[hybrid DFT (HSE06)] SnPb4Si3 (Amm2, No. 38): E_f = 0.4 eV/atom
[SevenNet-l3i5 (machine-learned potential)] MgTiCu4 (F-43m): lowest zone-center optical phonon frequency (negative if imaginary) = 84.96 1/cm
[vdW-DF3-opt1] SrZrO3 (R-3, No. 148): volume = 15 Å3/atom [experiment: SrZrO3 (Pnma): volume = 13.79 Å³/atom (diffraction)]
[DFT (r2SCAN)] K2CdThTe2S2 (P2/m, No. 10): hole effective mass (harmonic mean over directions) = 0.464 m_0, max. Γ phonon freq. (computed cell) = 252.2 1/cm
[hybrid DFT (HSE06)] InGa2P2Sb (Cm, No. 8): E_f = -0.3 eV/atom
[EAM (force field)] TaW (Pmm2, No. 25): volume = 17 Å3/atom
[PBEsol+D3(BJ)] I8BrCl3 (P1, No. 1) (remark: doubtful: it includes the strain energy of another functional's geometry): E_f = -0.5 eV/atom
[mBEEF] CaAgInSi2 (I-4m2) (remark: doubtful): near-Fermi-level density of states (DOS, window half-width ≈ 0.2 eV) = 0.219 states/eV per atom
[PET-OMAD-S (machine-learned potential)] Hf2Ta3NbN6 (P-6m2, No. 187): elastic stiffness coefficient c44 = 152.5 GPa, Poisson's ratio (Voigt–Reuss–Hill average) = 0.270, vL (polycrystal) = 5.932 km/s, polycrystalline transverse sound velocity = 3.329 km/s, θD^el = 500.3 K
[SOGGA] HfZn3 (Pm-3m, No. 221): incompressibility = 119 GPa
[hybrid DFT (HSE06)] Hf2GaBi3 (P-4m2), -4.5% biaxial strain in the (001) plane, other dimensions held: near-Fermi-level density of states (DOS, window half-width ≈ 0.2 eV) = 0.288 states/eV per atom, strain-induced change in total energy = 73.49 meV/atom, mean in-plane normal stress in the tension-positive convention = -12.38 GPa
[DFT (r2SCAN)] Zn3CdSe4 (Amm2, No. 38): volume = 25 Å3/atom